{"compound": "Gd16O21", "space_group": "R3", "method": "r2SCAN", "remark": "the magnetic order is undecided", "magnetization M [μB per atom]": 0.76}
{"compound": "BaMnNi3ZnGaGeAs", "space_group": "P4/nmm, #129", "method": "r2SCAN", "cell volume per atom [Å^3/atom]": 17.2}
{"compound": "RaRhCuH6", "space_group": "P2_1/c, #14", "method": "r²SCAN+rVV10", "magnetization M [μB per atom]": 0.00}
{"compound": "AlCrGeSe5", "space_group": "Cm, #8", "method": "r²SCAN+rVV10", "density ρ [g/cm3]": 4.69, "formation energy ΔEcp relative to the most competing phases [meV/atom]": 48, "cohesive energy of the solid [eV per atom]": 3.78}
{"compound": "NiV2O5", "space_group": "Amm2", "method": "r²SCAN+U", "maximum atomic magnetic moment μ_max [Bohr magnetons]": 1.60, "μ_0M_s [T]": 0.00, "abs((N_↑ − N_↓)/(N_↑ + N_↓)) at EF [%]": 0.00, "energy of the lowest non-ferromagnetic order relative to the ferromagnetic state [meV per magnetic atom]": -51}
{"compound": "BaAgAs (10-12) surface", "space_group": "P-6m2, #187", "method": "r2SCAN", "surface energy [J m⁻²]": 0.75}
{"compound": "SrLaFeTiSiN3", "space_group": "P4/nmm, #129", "method": "PBEsol", "K0 [GPa]": 140}
{"compound": "o′-P2O5", "method": "r²SCAN+rVV10", "cell volume per atom [Å^3/atom]": 12.2, "observed": "volume 11.50 Å³/atom (233 K, diffraction)"}
{"compound": "NaMo2O4", "space_group": "C2/c, #15", "method": "r²SCAN+U", "computed minimum vertical gap between the valence and conduction bands [eV]": 1.63}
{"compound": "Sr5As2S2", "space_group": "R-3m", "method": "r2SCAN", "cell volume per atom [Å^3/atom]": 31.4}
{"compound": "Cs3ReF8", "space_group": "I4/mmm, #139", "method": "r2SCAN", "remark": "not an altermagnet", "current spin polarization P (maximized over direction) [%]": 0.00, "maximum altermagnetic splitting ΔE_max [eV]": 0.00, "avg. altermagnetic splitting ΔE_avg [eV]": 0.000}
{"compound": "W9Si", "space_group": "P4/mbm", "method": "r2SCAN", "cell volume per atom [Å^3/atom]": 15.7}